{"compound": "delta′-NbN", "space_group": "P63/mmc", "system": "(10-10) surface, 10.3 Å film", "method": "LDA", "electronic DOS in a window of about ±0.2 eV centered on the Fermi energy [states/eV per atom]": 0.507}
{"compound": "SnSi2Ge3", "space_group": "P3m1, No. 156", "method": "PET-OMAD-S (machine-learned potential)", "bulk modulus B [GPa]": 64}
{"compound": "Cs2O", "space_group": "R-3m", "method": "LDA", "remark": "doubtful: it relaxed to a cell whose proportions differ from the given one's by over 8%", "formation energy per atom [eV/atom]": -1.48, "experiment": "formation enthalpy = -1.195 eV/atom (298 K, thermochemical tables)"}
{"compound": "InAlSb2", "space_group": "P3m1", "system": "neutral In-on-Sb antisite (next to 1 Al and 3 In), 36-atom cell", "method": "PBEsol", "average outward relaxation of the first-neighbor shell around the defect [angstrom]": -0.031, "maximum displacement of a host atom from its unrelaxed position [angstrom]": 0.192}
{"compound": "CaZn2Sb2", "space_group": "P-3m1, No. 164", "system": "neutral Ca vacancy (V_Ca), 30-atom simulation cell", "method": "PBEsol", "electronic DOS in a window of about ±0.4 eV centered on the Fermi energy [states/eV per atom]": 0.197}
{"compound": "MgCu2-type HfMo2", "system": "neutral antisite Mo on the Hf sublattice (Mo_Hf), 24-atom simulation cell", "method": "r2SCAN", "average outward relaxation of the first-neighbor shell around the defect [angstrom]": -0.013, "maximum displacement of a host atom from its unrelaxed position [angstrom]": 0.016}
{"compound": "Ti3Pb", "space_group": "P63/mmc", "method": "PBEsol", "electronic DOS in a window of about ±0.2 eV centered on the Fermi energy [states/eV per atom]": 1.107}
{"compound": "BiSbSe3", "space_group": "Pnma", "system": "(100) surface, 17.4 Å film", "method": "WC", "electron affinity (EA) [eV]": 4.30}
{"compound": "Pt2Ge3", "space_group": "Pnma", "system": "(100) surface, 8.2 Å film", "method": "PW91", "electronic DOS in a window of about ±0.2 eV centered on the Fermi energy [states/eV per atom]": 0.584}
{"compound": "Pd", "space_group": "Fm-3m", "system": "neutral C interstitial, 27-atom cell, from the pure elements", "method": "r2SCAN", "formation enthalpy [eV]": 0.30}
{"compound": "wolfram(111) surface", "system": "7.3 Å thick film", "method": "PBE", "workfunction [eV]": 4.22, "experiment": "work function = 4.38 eV ((111) face, thermionic)"}
{"compound": "TiAl2(100) surface", "space_group": "Cmmm, No. 65", "system": "9.8 Å thick film", "method": "PBEsol", "workfunction [eV]": 4.26}
{"compound": "Si4H", "system": "nanosheet", "method": "HSE06", "calculated direct gap Eg,dir [eV]": 2.116}
{"compound": "FeCo2Se4", "space_group": "C2/m, No. 12", "method": "PET-OMat-S (machine-learned potential)", "formation energy per atom [eV/atom]": -0.26}
{"compound": "Si5C", "space_group": "I-4m2", "system": "(100) surface, 3.6 Å film, hydrogen-capped", "method": "PET-MAD-S 1.6 (machine-learned potential)", "surface energy referenced to the bulk and molecular H2 [J m⁻²]": -0.074}
{"compound": "CoNiSi4", "space_group": "Pmmn, No. 59", "system": "neutral Co self-interstitial (Co_i), 24-atom simulation cell", "method": "PBE", "electronic DOS in a window of about ±0.4 eV centered on the Fermi energy [states/eV per atom]": 0.230}